Simulation summary

trigonal intermetallic Mg3AgCu2 in P-3m1, no. 164 was studied in PET-OMat-S (machine-learned potential), where its volume equals 16.6 Å³ per atom.
InAlBP3 in Cm was studied in WC, where its volume equals 18.4 Å³ per atom.
cubic ordered Sr0.25Ca0.75O in Pm-3m, no. 221 (under biaxial strain of +2% in the (001) plane) was studied in PET-OMat-S (machine-learned potential), where its volume equals 15.6 Å³ per atom.
Within DFT-r2SCAN, HfZrB4 in P6/mmm is found to have a volume of 10.1 Å³ per atom.
orthorhombic intermetallic AuAgIn3Sn in Pmm2, no. 25 was studied in DFT-r2SCAN, where its volume equals 24.2 Å³ per atom.
tetragonal ordered AlP0.75As0.25 in P-4m2, no. 115 (under biaxial strain of +2% in the (001) plane) was studied in rSCAN, where its volume equals 21.5 Å³ per atom.
Ba3Al2MoO9 in P-3m1 (at 2 GPa) was studied in DFT-HSE06, where its volume equals 12.1 Å³ per atom.
Within DFT-HSE06, orthorhombic intermetallic NiGa in Cmcm, no. 63 is found to have a volume of 12.6 Å³ per atom. As measured, NiGa (Pm-3m) has a volume of 12.02 Å³/atom (diffraction).
Within DFT-r2SCAN, trigonal magnesium lanthanum nickel phosphide MgLaNi2P2 in P-3m1, no. 164 (under biaxial strain of -1.5% in the (11-20) plane) is found to have a volume of 15.7 Å³ per atom.
Within DFT-r2SCAN, rhombohedral perovskite LaAlO3 is found to have a volume of 10.9 Å³ per atom. Experiment gives it a volume of 10.85 Å³/atom (diffraction).
Within r2SCAN-L, tetragonal intermetallic ZrIn2Ga in I4/mmm, no. 139 (under 0.5 GPa) is found to have a volume of 20.7 Å³ per atom.
tetragonal ordered Sn0.5Ge0.25Si0.25 in P-4m2, no. 115 (under 2 GPa) was studied in SOGGA, where its volume equals 26.5 Å³ per atom.
zinc-blende Si0.5Ge0.5 was studied in GFN1-xTB (tight binding), where its volume equals 23.1 Å³ per atom.
Within DFT (LDA), cubic ordered Cd0.75Hg0.25O in Pm-3m, no. 221 is found to have a volume of 12.9 Å³ per atom.
monoclinic CdHg2ZnTe3S in Pm, no. 6 was studied in DFT-r2SCAN, where its volume equals 31.1 Å³ per atom.
rhombohedral In in R-3m, no. 166 was studied in HSE12s, where its volume equals 33.0 Å³ per atom. Measurements on In (I4/mmm) find a volume of 26.14 Å³/atom (diffraction).